At the LDA level, YRu2Ga2B [P4/mmm] shows a V/N of 15.0 Å^3/atom.
At the r²SCAN+SOC level, Ca1 Cu1 La2 Sr1 [P4/mmm] shows a V/N of 39.0 Å^3/atom.
According to r2SCAN, Ba1 F6 Ir1 [R3̄m] (remark: doubtful: the cells may be in different spin or electronic states, so their differences needn't come from the stated change; without LO-TO splitting) has a highest Γ-point phonon frequency of 623 cm-1.
At the PBEsol+DMFT level, Ge1 O4 Ti1 [Cc] (biaxially strained by -1% in the (100) plane) shows a largest paramagnetic-state d-shell local moment at long times of 0.022 μB and a largest equal-time local magnetic moment of any d shell of 1.202 μB.
At the HSE06 level, I6 K2 Rb1 Y1 [R3] shows a computed bandgap of 4.69 eV.
According to PBEsol, Mo2 Ni1 Ru3 [P3m1] has a bulk modulus K of 293 GPa.
According to MACE-MPA-0 (machine-learned potential), Ge1 O8 Zn6 [Fm3̄m] has a Poisson's ratio (Voigt–Reuss–Hill average) of 0.341, a longitudinal acoustic velocity (polycrystalline average) of 6.014 km s⁻¹, a transverse elastic wave velocity in the polycrystal of 2.954 km s⁻¹ and a Debye temperature (elastic) of 447.5 K.
According to PET-MAD-S 1.6 (machine-learned potential), Si5 Sn1 [I4̄m2] has a bulk modulus K of 77 GPa.
According to AM05, In1 Pt5 Si1 [P4/mmm] has a V/N of 15.6 Å^3/atom.
At the PBEsol level, cubic perovskite SrFeO₃ [Pm3̄m] shows a magnetic moment of 0.69 Bohr magnetons per atom. Measurements on SrFeO3 (Pm-3m) find a saturation moment per atom of 0.7 μB (in a saturating field, 4 K, pulsed-field magnetization along [111]).
At the SG4 level, ZnSiAs2 [R3m] shows a computed bandgap of 0.00 eV. As measured, ZnSiAs2 (I-42d) has a band gap of 1.74 eV (experimental pseudodirect gap quoted from Landolt-Börnstein).
According to HSE06, GaPS3Se [P1] has a computed bandgap of 3.14 eV.